First-principles data

At the r2SCAN meta-GGA level, ZnSO4 [Pnma] shows a volume per atom of 11.4 Å^3/atom. In the lab, it shows a volume of 11.48 Å³/atom (diffraction).
At the r2SCAN meta-GGA level, BaSi2B2O8 [Pnma] shows a volume per atom of 11.7 Å^3/atom. Measurements on it find a volume of 11.57 Å³/atom (diffraction).
According to r2SCAN meta-GGA, Cd3SrLi2 [P6/mmm] has a volume per atom of 23.7 Å^3/atom.
At the r2SCAN+rVV10 level, BPO4 [P21/c] shows a volume per atom of 13.3 Å^3/atom. Experiment gives BPO4 (P3121) a volume of 9.48 Å³/atom (diffraction).
At the r2SCAN meta-GGA level, Mo2ZnLi2N4 [R-3m] shows a volume per atom of 10.9 Å^3/atom.
According to r2SCAN meta-GGA, InNaS2 [R-3m] has a volume per atom of 21.0 Å^3/atom. When it is measured, the volume is 20.76 Å³/atom (diffraction).
According to HSE06 hybrid DFT, YHTe [P-6m2] has a volume per atom of 19.4 Å^3/atom.
At the r2SCAN+rVV10 level, KBiO2 [C2/c] shows a volume per atom of 18.4 Å^3/atom. Experiment gives it a volume of 18.92 Å³/atom (diffraction).
According to r2SCAN meta-GGA, aluminium orthovanadate [I-4] has a volume per atom of 20.4 Å^3/atom.
At the r2SCAN meta-GGA level, Nb2NO6F [Cm] shows a volume per atom of 12.8 Å^3/atom.
According to r2SCAN meta-GGA, YLaSi2 [Cmcm] has a volume per atom of 23.8 Å^3/atom.
At the r2SCAN+rVV10 level, LaSrLiCl6 [P3] shows a volume per atom of 23.4 Å^3/atom.
According to DFT (PBEsol), Ga2Au2Sb [I4/mmm] has a volume per atom of 19.3 Å^3/atom.
At the r2SCAN+rVV10 level, Au7AgCu2CoO2 [R3m] shows a volume per atom of 14.5 Å^3/atom.
According to r2SCAN+rVV10, LiAsTe2 [Cc] has a volume per atom of 26.8 Å^3/atom.
According to r2SCAN meta-GGA, sodium hydride [F-43m] has a volume per atom of 17.5 Å^3/atom. In the lab, NaH (Fm-3m) shows a volume of 14.53 Å³/atom (diffraction).